zinc blende ZnS (space group #216), +1.5% biaxial strain in the (001) plane
functional: PBE
calculated minimum direct band gap: 2.098 eV
experimental value: unstrained ZnS (sphalerite, F-43m): band gap = 3.54 eV (298 K)

CuMnO2 (space group #2), +4.5% biaxial strain in the (001) plane
functional: PBEsol
V/N: 11.9 Å³/atom
experimental value: unstrained CuMnO2 (C2/m): volume = 11.38 Å³/atom (diffraction)

MnFe3 (space group #123)
functional: PBEsol
unit-cell edge length a: 2.766 Å
cell length c: 5.620 Å
mass density: 8.591 g/cm³
⟨dNN⟩: 2.406 Å

CuS (space group #216)
functional: PET-MAD-S 1.6 (machine-learned potential)
G_VRH: 22.97 GPa
Hill Young's modulus EH: 63.69 GPa
C11: 112.8 GPa
C12: 84.10 GPa
C44: 31.52 GPa
polycrystalline Poisson's ratio ν (Hill average): 0.387